Within DFT-PBEsol, ilmenite-type ZnTiO3 (R-3) is found to have an elastic modulus C33 of 261.9 GPa, an elastic modulus C44 of 39.62 GPa, a VRH Poisson's ratio of 0.358, a polycrystalline P-wave velocity of 7.197 km/s, a transverse elastic wave velocity in the polycrystal of 3.382 km/s and an elastic Debye temperature θD of 521.5 K.
Within DFT-PBEsol, nickel trialuminide (P-6m2) is found to have an elastic modulus C33 of 197.6 GPa, an elastic modulus C44 of 17.04 GPa, a VRH Poisson's ratio of 0.386, a polycrystalline P-wave velocity of 5.865 km/s, a transverse elastic wave velocity in the polycrystal of 2.527 km/s and an elastic Debye temperature θD of 350.7 K.
Pd3Cu3Sn2 (P-6m2) was studied in DFT-PBEsol, where its elastic modulus C33 equals 253.7 GPa, its elastic modulus C44 equals 51.14 GPa, its VRH Poisson's ratio equals 0.359, its polycrystalline P-wave velocity equals 4.539 km/s, its transverse elastic wave velocity in the polycrystal equals 2.128 km/s and its elastic Debye temperature θD equals 289.9 K.
Within DFT-PBEsol, stishovite (SiO2) (P42/mnm) is found to have an elastic modulus C33 of 716.3 GPa, an elastic modulus C44 of 240.4 GPa, a highest Gamma-point phonon wavenumber of the calculated cell of 926.0 cm^-1, a VRH Poisson's ratio of 0.210, a polycrystalline P-wave velocity of 11.67 km/s and a transverse elastic wave velocity in the polycrystal of 7.070 km/s. When it is measured, the C33 is 775 GPa (stishovite, Brillouin scattering), the C44 is 258 GPa (single crystal, Brillouin scattering), the Poisson's ratio is 0.204 (ultrasonic sound velocities), the longitudinal speed of sound is 11.9 km/s (stishovite) and the transverse speed of sound is 7.174 km/s (polycrystal, ultrasonic).
Within DFT-PBEsol, TlCu2Se2 (I4/mmm) is found to have an elastic modulus C33 of 62.80 GPa, an elastic modulus C44 of 19.17 GPa, a VRH Poisson's ratio of 0.313, a polycrystalline P-wave velocity of 3.010 km/s, a transverse elastic wave velocity in the polycrystal of 1.572 km/s and an elastic Debye temperature θD of 192.2 K.
hexagonal WC (P-6m2) was studied in DFT-PBEsol, where its elastic modulus C33 equals 988.0 GPa, its elastic modulus C44 equals 320.9 GPa, its VRH Poisson's ratio equals 0.210, its polycrystalline P-wave velocity equals 7.143 km/s, its transverse elastic wave velocity in the polycrystal equals 4.328 km/s and its elastic Debye temperature θD equals 654.2 K. As measured, it has a C33 of 972 GPa (single crystal), a C44 of 328 GPa (single crystal), a Poisson's ratio of 0.22 (hexagonal), a longitudinal speed of sound of 7.18 km/s (ceramic, 98.5% dense, sound velocity measurement), a transverse speed of sound of 3980 m/s and a Debye temperature of 617 K (from elastic constants, per gram-atom of alloy).
brucite MgH2O2 (P-3m1) was studied in PBE+D3(BJ), where its elastic modulus C33 equals 76.82 GPa, its elastic modulus C44 equals 29.00 GPa and its VRH Poisson's ratio equals 0.199. Measurements on it find a C33 of 46.3 GPa (brucite, trigonal, single crystal, 300 K, Brillouin scattering) and a C44 of 21.7 GPa (brucite, trigonal, single crystal, 300 K, Brillouin scattering).
Within DFT-PBEsol, O3-NaScO2 (R-3m) is found to have an elastic modulus C33 of 175.4 GPa, an elastic modulus C44 of 51.38 GPa, a VRH Poisson's ratio of 0.223, a polycrystalline P-wave velocity of 7.695 km/s, a transverse elastic wave velocity in the polycrystal of 4.595 km/s and an elastic Debye temperature θD of 668.4 K.